## A-site-ordered perovskite LaCu3Fe4O12
r2SCAN+U results
cell volume per atom: 10 Å3/atom
experimental value: volume = 10.21 Å³/atom (100 K, diffraction)

## Ag6SiF12 (R-3)
DFT-r2SCAN results
cell volume per atom: 14 Å3/atom

## LuNiO3 perovskite (P21/c)
DFT-HSE06 results
cell volume per atom: 10 Å3/atom
experimental value: volume = 10.31 Å³/atom (diffraction)

## InGaO3 (Pnma), without spin polarization
r2SCAN+U results
cell volume per atom: 11 Å3/atom
experimental value: InGaO3 (P63/mmc): volume = 11.42 Å³/atom (diffraction)